Q: What does r2SCAN give for Cu1 Nb1 Ni1 (Imm2, #44)?
A: The volume is 13.2 Å³/atom.

Task: estimate the r2SCAN result for Co1 Mg2 Y1 (P-1, #2).
Answer: volume 21.4 Å³/atom

Q: What does r2SCAN give for Ca1 Pd1 Y1 (I4mm, #107)?
A: The volume is 27.3 Å³/atom.

Q: What does r2SCAN+rVV10 give for Tl3Pu2TiSe6 (C2/m)?
A: The volume is 27.8 Å³/atom.

Task: estimate the r2SCAN result for W2Mn4Al3C3 (C2/c).
Answer: volume 12.4 Å³/atom

Task: estimate the r2SCAN result for Ir3B2 (Fdd2).
Answer: volume 11.9 Å³/atom

Q: What does r2SCAN give for Cu1 Ni1 Zr2 (Pm, #6)?
A: The volume is 17.0 Å³/atom.

Q: What does r2SCAN+U give for Ce2O3 (Ia-3)?
A: The volume is 17.7 Å³/atom.
In the lab, Ce2O3 (P321) shows a volume of 15.80 Å³/atom (diffraction).

Q: What does r2SCAN give for Co1 Mo2 Ni1 (Pmm2, #25)?
A: The volume is 12.9 Å³/atom.

Task: estimate the r2SCAN+U result for Na2NiVF7 (Imma).
Answer: volume 12.5 Å³/atom

Task: estimate the r2SCAN+rVV10 result for Cu1 Pd5 Te8 (F-43m, #216).
Answer: volume 24.8 Å³/atom

Q: What does r2SCAN+U give for Br6 Mn1 Np1 Rb1 (P-31c, #163)?
A: The volume is 38.5 Å³/atom.

Task: estimate the r2SCAN result for MgZn4Bi (F-43m).
Answer: volume 18.3 Å³/atom

Task: estimate the r2SCAN result for TaCo (R-3m).
Answer: volume 13.9 Å³/atom

Task: estimate the r2SCAN+rVV10 result for Br6 P1 Y4 (Pbam, #55).
Answer: volume 32.1 Å³/atom

Task: estimate the r2SCAN result for Ba1 Mg2 Pt3 (P6/mmm, #191).
Answer: volume 20.1 Å³/atom